Simulation summary

When VRh8 (I4/mmm) is calculated with PBEsol, the density of states within about 0.2 eV of the Fermi level is 1.086 states/eV per atom. When Ba2ZrTiO6 (P4/mmm) is calculated with evGW0@PBEsol, the onset of strong absorption (10 per μm) is 4.978 eV, the reflectance at 589 nm is 13.19 %, the refractive index at 589 nm is 2.140, the extinction coefficient at 589 nm is 0.000, the refractive index at 193 nm is 2.040 and the extinction coefficient at 193 nm is 0.869. When Ir₂Mg₄YSr (Amm2) is calculated with MACE-MPA-0 (machine-learned potential), the shear modulus (Hill average) is 31.28 GPa, the Young's modulus (Hill average) is 79.37 GPa, the Poisson's ratio (Hill average) is 0.269, the longitudinal speed of sound in a polycrystal is 4.072 km/s, the transverse speed of sound in a polycrystal is 2.290 km/s and the elastic Debye temperature is 267.1 K. When Pt₃Co (C2/m) (spins parallel) is calculated with MS0, the magnetic moment is 0.66 μB per atom. In experiments on Co0.25Pt0.75 (Pm-3m), the saturation moment per atom is 0.61 μB. We ran HSE06 on CePtSi (I41md) (at 3 GPa) and found that its volume is 19.8 Å³ per atom. We ran HSE06 on Ti4Mo (R-3m) and found that its elastic constant C33 is 266.1 GPa, its elastic constant C44 is 45.40 GPa, its Poisson's ratio (Hill average) is 0.341, its longitudinal speed of sound in a polycrystal is 6.071 km/s, its transverse speed of sound in a polycrystal is 2.979 km/s and its elastic Debye temperature is 390.6 K. As measured, Ti0.8Mo0.2 (alloy, bcc (β), Im-3m) has a Debye temperature of 305 K (calorimetric, low-temperature specific heat). We ran PBEsol+DMFT on Sn₂Co₄Mn₃ (P3̄m1) and found that its calculated band gap is 0.00 eV. We ran mBEEF on AlNi₂Mg (P4/mmm) and found that its density of states within about 0.2 eV of the Fermi level is 0.497 states/eV per atom and its mean Fermi velocity is 4.958 10⁵ m/s. When CsSe₃Cl (R3m) is calculated with PBEsol, the volume is 41.8 Å³ per atom. When Zn₂RhY₃ (P4/mmm) is calculated with PBEsol+SOC (remark: doubtful), the density of states within about 0.2 eV of the Fermi level is 0.790 states/eV per atom. We ran r2SCAN on BeMnSe2 (I-42d) and found that its calculated band gap is 2.75 eV. When Ga₅NPAs₃ (P1) (Cm order with 37% unlike pairs) is calculated with PET-OMat-S (machine-learned potential), the volume is 20.3 Å³ per atom. When Ta4Rh (I4/m) (+1.5% biaxial strain in the (001) plane) is calculated with r2SCAN, the lattice constant a is 7.290 Å, the lattice constant c is 3.268 Å, the density is 15.81 g/cm³, the mean distance to the nearest neighbour is 2.812 Å, the shortest distance from Ta to its first shell of neighbours is 2.812 Å and the longest distance from Ta to its first shell of neighbours is 2.840 Å. When TiHf₂Te₆ (C2/m) is calculated with SevenNet-0 (machine-learned potential) (remark: doubtful: it includes the strain energy of another functional's geometry), the formation energy is -0.80 eV per atom. We ran r2SCAN on CZTS (Pm) and found that its energy relative to the Pmn21 order is 42.77 meV/atom. When MgZnPbTiO6 (R3) (on the lattice of MgZnPbMnO6) is calculated with r2SCAN (remark: doubtful), the electron effective mass is 0.55 electron masses. When GeSi₇C₂ (Imm2) (+0.75% shear strain between [010] and [001]) is calculated with GFN1-xTB (tight binding), the density of states within about 0.2 eV of the Fermi level is 0.064 states/eV per atom. We ran HSE06+D3 on CBrN (Pmmn) (-0.8% biaxial strain in the (010) plane) and found that its lattice constant a is 4.109 Å, its lattice constant b is 6.088 Å, its lattice constant c is 5.694 Å, its density is 2.470 g/cm³, its mean distance to the nearest neighbour is 1.363 Å and its shortest distance from N to its first shell of neighbours is 1.156 Å. In experiments on unstrained CBrN (Pmmn), the density is 2.015 g/cm³ (293 K). When W₁₃Ta₃ (Amm2) (at 5 GPa) is calculated with PBEsol, the volume is 15.8 Å³ per atom. We ran r2SCAN on rock-salt RbF (Fm-3m) (+1% uniaxial strain along [001]) and found that its electron effective mass is 0.47 electron masses. When germanium diselenide (I4̄2d) is calculated with r2SCAN, the volume is 28.2 Å³ per atom. When Na2LiGaF6 (Fm-3m) is calculated with HSE06, the calculated band gap is 8.27 eV. We ran PBEsol on tin(II) telluride (I4₁md) and found that its volume is 31.1 Å³ per atom. Measurements on SnTe (Fm-3m) find a volume of 31.11 Å³/atom (diffraction). When ScYTe₄ (C2/m) is calculated with r2SCAN, the volume is 29.3 Å³ per atom. We ran RPA@r2SCAN on lithium disulfide (Fm3̄m) and found that its energy relative to the P63/mmc structure is 507.9 meV/atom. When Bi₂SnHg (Fm3̄m) (at 1.5 GPa) is calculated with r2SCAN, the volume is 28.0 Å³ per atom. We ran PBEsol on Ni₅PdFe₂ (Pbam) (-0.5% biaxial strain in the (001) plane) and found that its lattice constant a is 5.018 Å, its lattice constant b is 10.02 Å, its lattice constant c is 3.555 Å, its density is 9.506 g/cm³, its mean distance to the nearest neighbour is 2.442 Å and its shortest distance from Fe to its first shell of neighbours is 2.418 Å. We ran mBJ on lithium orthoniobate (I4̄2m) and found that its hole mass (harmonic mean over directions) is 2.586 m_e. We ran HSE06 on Ba3SiSe (Imma) and found that its calculated band gap is 0.56 eV. When AgLuLa₂ (I4/mmm) is calculated with r2SCAN, the formation energy is -0.12 eV per atom. We ran PBEsol on Ru₄LaCaGe₄ (P4/mmm) and found that its volume is 18.1 Å³ per atom. When Al₃CoPt₂Hf₃ (P6̄2m) is calculated with LDA, the density of states within about 0.2 eV of the Fermi level is 0.545 states/eV per atom.